{"formula": "AlRh", "sg": "Cmmm, #65", "xc": "PBEsol", "calculated band gap [eV]": 0.00}
{"formula": "Nb6C2ON3", "sg": "Cm, #8", "case": "-1.2% biaxial strain in the (001) plane", "xc": "r2SCAN", "lowest optical phonon at the zone centre (negative if imaginary) [cm⁻¹]": 186.4}
{"formula": "BeCu2SnTe4", "sg": "I-4, #82", "case": "-2.4% uniaxial strain along [100]", "xc": "SCAN+rVV10", "energy relative to the unstrained cell [meV/atom]": 2.207, "uniaxial stress, positive in tension [GPa]": -0.993}
{"formula": "Au4Pb4Bi3Sb", "sg": "P-43m, #215", "xc": "PBEsol", "highest zone-centre vibration of the computed cell [cm⁻¹]": 113.7, "energy of mixing from AuPbSb and AuPbBi in the F-43m structure [meV/atom]": -0.027}
{"formula": "SrCaI2Br2", "sg": "P-1, #2", "xc": "PBEsol", "volume [Å³/atom]": 34.7}
{"formula": "LaAuSe2", "sg": "C2/m, #12", "case": "-3% biaxial strain in the (001) plane, other dimensions held", "xc": "optB86b-vdW", "energy relative to the unstrained cell [meV/atom]": 17.51, "mean in-plane stress, positive in tension [GPa]": -3.350}
{"formula": "CaY2Ru", "sg": "P4/mmm", "xc": "r2SCAN", "volume [Å³/atom]": 28.5}
{"formula": "Nb4N5", "sg": "I4/m", "xc": "HSEsol", "volume [Å³/atom]": 10.9, "measured": "volume 11.28 Å³/atom (diffraction)"}
{"formula": "CsK4F5", "sg": "C2/m, #12", "xc": "r²SCAN+D3(BJ)", "mean electron mass [m_e]": 0.51}
{"formula": "Rb2MnCl4Br2", "sg": "I4/mmm, #139", "case": "on the lattice of K2MnCl4Br2", "xc": "HSE06", "remark": "without LO-TO splitting", "top optical phonon [cm-1]": 358}
{"formula": "HfIr2In", "sg": "P4/mmm, #123", "xc": "PBEsol", "remark": "without LO-TO splitting", "top optical phonon [cm-1]": 196}
{"formula": "Al2PAs", "sg": "R-3m, #166", "case": "on the lattice of Ga2PAs", "xc": "PBEsol", "calculated smallest direct gap [eV]": 0.531}
{"formula": "NbCoNiAl", "sg": "F-43m, #216", "case": "+2% uniaxial strain along [111]", "xc": "PBEsol", "net moment [μB/atom]": 0.00}
{"formula": "PtNiAl2", "sg": "Cm, #8", "xc": "PBEsol", "energy of formation [eV/atom]": -0.77}
{"formula": "ScNi5", "sg": "Cmmm, #65", "xc": "SCAN", "net moment [μB/atom]": 0.35}
{"formula": "Mg2YPt2", "sg": "I4/mmm, #139", "xc": "HISS", "density of states within about 0.2 eV of the Fermi level [states/eV per atom]": 0.357}
{"formula": "LaAgOSe", "sg": "P4/nmm, #129", "case": "+1% uniaxial strain along [001]", "xc": "DD-RSH-CAM+SOC", "calculated smallest direct gap [eV]": 2.456}
{"formula": "K2CdSnS4", "sg": "I-42m, #121", "case": "+1.5% biaxial strain in the (110) plane, other dimensions held", "xc": "HSE06", "calculated band gap [eV]": 3.11, "measured": "unstrained K2CdSnS4 (monoclinic): band gap 2.2 eV"}
{"formula": "MoNiSi", "sg": "Imma", "case": "on the lattice of MoNiGa", "xc": "HSE06", "density of states within about 0.2 eV of the Fermi level [states/eV per atom]": 0.396}
{"formula": "MgAl2Se4", "sg": "P-42m, #111", "xc": "PBEsol", "remark": "without LO-TO splitting", "top optical phonon [cm-1]": 411}
{"formula": "LaFeAl4Ge2", "sg": "R-3m, #166", "xc": "optPBE-vdW", "density of states within about 0.2 eV of the Fermi level [states/eV per atom]": 0.599}
{"formula": "Co4NiPtGa6", "sg": "I4/mmm, #139", "case": "at 5 GPa", "xc": "r2SCAN", "volume [Å³/atom]": 11.9}
{"formula": "Al4As3Sb", "sg": "Pmm2, #25", "case": "-0.5% biaxial strain in the (001) plane", "xc": "r2SCAN", "remark": "without LO-TO splitting", "top optical phonon [cm-1]": 383}
{"formula": "MgPt3Ag2", "sg": "P-3m1, #164", "xc": "HSE06", "remark": "without LO-TO splitting", "top optical phonon [cm-1]": 260}
{"formula": "BaSrF4", "sg": "P4/mmm, #123", "xc": "HSE06", "remark": "doubtful: it includes the strain energy of another functional's geometry", "energy of formation [eV/atom]": -4.06}
{"formula": "Mo2VC2", "sg": "R-3m", "xc": "rev-vdW-DF2", "density of states within about 0.2 eV of the Fermi level [states/eV per atom]": 0.569}
{"formula": "Ga2Se5", "sg": "I4/m", "xc": "HSE06", "calculated smallest direct gap [eV]": 2.371}
{"formula": "CoAl2", "sg": "Cmcm, #63", "xc": "PBEsol", "longitudinal speed of sound in a polycrystal [km/s]": 6.917, "transverse speed of sound in a polycrystal [km/s]": 3.639, "elastic Debye temperature [K]": 520.1}
{"formula": "Mg5S2SeTe2", "sg": "Cm, #8", "xc": "PBEsol", "mean electronic relative permittivity": 5.036, "long-wavelength refractive index (mean over directions)": 2.244}
{"formula": "CdHg2S2Se", "sg": "R3m", "xc": "mBJ", "calculated smallest direct gap [eV]": 0.880}
{"formula": "ZnCdHg2SeS2Te", "sg": "Pm, #6", "xc": "PET-OMat-S (machine-learned potential)", "bulk modulus [GPa]": 46}
{"formula": "GaGe2SbSe5", "sg": "P3m1, #156", "xc": "r²SCAN+rVV10", "energy of formation [eV/atom]": -0.28}